Computed values

When Fe(SeO4)F (C2/c) (for T = 300 K) is calculated with r2SCAN+U, the phonon thermal conductivity is 3.8 W/mK, the lattice thermal conductivity without isotope scattering is 3.8 W/mK, the lattice thermal conductivity at a crystallite size of 100 nm is 3.1 W/mK, the lattice thermal diffusivity α_L is 1.6 mm²/s, the C_V/V is 2.39 MJ/(m³ K) and the heat-capacity-weighted phonon–phonon linewidth in per cent of frequency is 2.8.
We ran r2SCAN+U on SrCo3(PO4)3 (Imma) (for T = 300 K) and found that its phonon thermal conductivity is 4.2 W/mK, its lattice thermal conductivity without isotope scattering is 4.2 W/mK, its lattice thermal conductivity at a crystallite size of 100 nm is 2.9 W/mK, its lattice thermal diffusivity α_L is 1.8 mm²/s, its C_V/V is 2.37 MJ/(m³ K) and its heat-capacity-weighted phonon–phonon linewidth in per cent of frequency is 1.6.
We ran r2SCAN meta-GGA on CaZn2TeO6 (R3) (for T = 300 K) and found that its phonon thermal conductivity is 2.1 W/mK, its lattice thermal conductivity without isotope scattering is 2.1 W/mK, its lattice thermal conductivity at a crystallite size of 100 nm is 1.7 W/mK, its lattice thermal diffusivity α_L is 0.77 mm²/s, its C_V/V is 2.71 MJ/(m³ K) and its heat-capacity-weighted phonon–phonon linewidth in per cent of frequency is 4.5.
We ran r2SCAN meta-GGA on NaGdGeO4 (Pnma) (at 600 K) and found that its phonon thermal conductivity is 2.1 W/mK, its lattice thermal conductivity without isotope scattering is 2.1 W/mK, its lattice thermal conductivity at a crystallite size of 100 nm is 1.7 W/mK, its lattice thermal diffusivity α_L is 0.76 mm²/s, its C_V/V is 2.71 MJ/(m³ K) and its heat-capacity-weighted phonon–phonon linewidth in per cent of frequency is 5.2.
We ran r2SCAN meta-GGA on BaSrNF (R3m) (at 300 K) and found that its phonon thermal conductivity is 2.9 W/mK, its lattice thermal conductivity without isotope scattering is 2.9 W/mK, its lattice thermal conductivity at a crystallite size of 100 nm is 2.4 W/mK, its lattice thermal diffusivity α_L is 1.5 mm²/s, its C_V/V is 1.86 MJ/(m³ K) and its heat-capacity-weighted phonon–phonon linewidth in per cent of frequency is 5.8.
We ran r2SCAN+rVV10 on AlCl3 (C2/m) (for T = 300 K) and found that its phonon thermal conductivity is 7.0 W/mK, its lattice thermal conductivity without isotope scattering is 7.1 W/mK, its lattice thermal conductivity at a crystallite size of 100 nm is 4.9 W/mK, its lattice thermal diffusivity α_L is 4.2 mm²/s, its C_V/V is 1.67 MJ/(m³ K) and its heat-capacity-weighted phonon–phonon linewidth in per cent of frequency is 1.8.
When ZnGa2Te4 (I-42m) (at 300 K) is calculated with r2SCAN+rVV10, the phonon thermal conductivity is 6.3 W/mK, the lattice thermal conductivity without isotope scattering is 6.5 W/mK, the lattice thermal conductivity at a crystallite size of 100 nm is 3.6 W/mK, the lattice thermal diffusivity α_L is 4.7 mm²/s, the C_V/V is 1.33 MJ/(m³ K) and the heat-capacity-weighted phonon–phonon linewidth in per cent of frequency is 0.83.
When GeSiON2 (P21) (at 300 K) is calculated with r2SCAN meta-GGA, the κ_ph ∥ a is 41 W/mK, the lattice thermal conductivity along the b axis is 54 W/mK and the c-axis lattice thermal conductivity is 39 W/mK.
When MgMn(CO3)2 (R-3) (for T = 300 K) is calculated with r2SCAN+U, the κ_ph ∥ a is 9.0 W/mK, the lattice thermal conductivity along the b axis is 9.0 W/mK and the c-axis lattice thermal conductivity is 7.5 W/mK.
We ran r2SCAN+rVV10 on ScSbTe3 (Pnma) (at 600 K) and found that its lattice thermal conductivity along the b axis is 1.0 W/mK.
We ran r2SCAN meta-GGA on Cu2MnGaSe4 (I-4) (for T = 300 K) (remark: metallic, and in good metals electrons carry most of the heat; the lattice part leaves out scattering by electrons, so may be too high) and found that its κ_ph ∥ a is 7.7 W/mK, its lattice thermal conductivity along the b axis is 7.7 W/mK and its c-axis lattice thermal conductivity is 8.2 W/mK.
When AgHg2GaS4 (I-42m) (for T = 300 K) is calculated with r2SCAN meta-GGA, the phonon thermal conductivity is 0.38 W/mK, the lattice thermal conductivity without isotope scattering is 0.39 W/mK, the lattice thermal conductivity at a crystallite size of 100 nm is 0.36 W/mK, the lattice thermal diffusivity α_L is 0.24 mm²/s, the C_V/V is 1.62 MJ/(m³ K) and the heat-capacity-weighted phonon–phonon linewidth in per cent of frequency is 8.0.
As measured, VO2 (P21/c) has a thermal conductivity of 3.5 W/(m K) (polycrystal, 99% dense, 295 K, laser flash). We ran r2SCAN+U on paramontroseite VO2 (Pnma) (at 300 K) and found that its phonon thermal conductivity is 12 W/mK, its lattice thermal conductivity without isotope scattering is 12 W/mK, its lattice thermal conductivity at a crystallite size of 100 nm is 7.6 W/mK, its lattice thermal diffusivity α_L is 4.3 mm²/s, its C_V/V is 2.80 MJ/(m³ K) and its heat-capacity-weighted phonon–phonon linewidth in per cent of frequency is 2.5.
When ZrSe2S (P21/m) (for T = 300 K) is calculated with r2SCAN+rVV10, the phonon thermal conductivity is 3.0 W/mK, the lattice thermal conductivity without isotope scattering is 3.1 W/mK, the lattice thermal conductivity at a crystallite size of 100 nm is 2.5 W/mK, the lattice thermal diffusivity α_L is 1.8 mm²/s, the C_V/V is 1.69 MJ/(m³ K) and the heat-capacity-weighted phonon–phonon linewidth in per cent of frequency is 3.3.
When BaNiCr2O8 (R-3) (for T = 300 K) is calculated with r2SCAN+U, the phonon thermal conductivity is 2.7 W/mK, the lattice thermal conductivity without isotope scattering is 2.7 W/mK, the lattice thermal conductivity at a crystallite size of 100 nm is 2.1 W/mK, the lattice thermal diffusivity α_L is 1.2 mm²/s, the C_V/V is 2.30 MJ/(m³ K) and the heat-capacity-weighted phonon–phonon linewidth in per cent of frequency is 2.2.
We ran r2SCAN meta-GGA on ZnAuF5 (P-1) (for T = 300 K) and found that its κ_ph ∥ a is 2.9 W/mK, its lattice thermal conductivity along the b axis is 2.6 W/mK and its c-axis lattice thermal conductivity is 2.8 W/mK.